DFT results

B1 LiCl (110), slab thickness = 3.6 Å
functional: RPBE
ionisation energy: 7.17 eV

triclinic GeSnSi$_4$N$_8$ (P1), aluminum at the silicon position (site 4 of 4), 1 out of 8
functional: PBEsol
net spin magnetic moment per cell: 0.999 Bohr magnetons
largest local spin magnetic moment μ$_{spin}$: 0.102 Bohr magnetons

Sn2Pt2Se3S5, sheet
functional: SevenNet-l3i5 (machine-learned potential)
enthalpy of formation: -0.35 eV per atom

RuB2 (Pmmn)
functional: r²SCAN
unit-cell edge length a: 2.871 angstrom
lattice constant b: 4.641 angstrom
c: 4.037 angstrom
D$_{calc}$: 7.576 g/cm3
average nearest-neighbour interatomic distance: 1.934 angstrom
minimum interatomic distance: 1.823 angstrom
measured: a = 2.867 Å (Quoted from Roof and Kempter, on the paper's own axes), density 7.567 g/cm³ (X-ray)

orthorhombic Co$_3$Fe$_3$P$_4$ (Pmm2)
functional: r²SCAN
remark: doubtful: it includes the strain energy of another functional's geometry
enthalpy of formation: -0.31 eV per atom

cubic BAs, neutral arsenic vacancy, simulation box of 32 atoms
functional: PBE
net spin magnetic moment per cell: 1 Bohr magnetons
largest local spin magnetic moment μ$_{spin}$: 0.251 Bohr magnetons

rhombohedral ordered AlAs$_{0.5}$Sb$_{0.5}$ (R3m), neutral antimony vacancy, relative to the pure elements, supercell of 28 atoms
functional: SevenNet-0 (machine-learned potential)
energy of formation: 2.04 eV

orthorhombic BaH$_2$
functional: PBEsol
enthalpy of formation: -0.53 eV per atom
measured: formation enthalpy -0.6115 eV/atom (298 K)

orthorhombic W$_3$GeSi$_5$ (100) (Fmm2), slab thickness = 4.6 Å
functional: PBEsol
average DOS within approximately ±0.2 eV of the Fermi level: 0.740 states/eV per atom

monoclinic CoCu$_2$ (100) (C2/m), slab thickness = 6.1 Å
functional: PBE
average DOS within approximately ±0.2 eV of the Fermi level: 1.080 states/eV per atom
spin polarisation in the vicinity of the Fermi level: -67.55 %
largest local spin magnetic moment μ$_{spin}$: 1.542 Bohr magnetons

CrF2 (P21/c), (010) surface, 11.6 Å film
functional: HSE06
largest local spin magnetic moment μ$_{spin}$: 3.773 Bohr magnetons

rhombohedral K$_4$HgP$_2$ (11$\bar{2}$0) (R$\bar{3}$m), slab thickness = 5.6 Å
functional: PBEsol
γ$_{surf}$: 0.25 J/m^2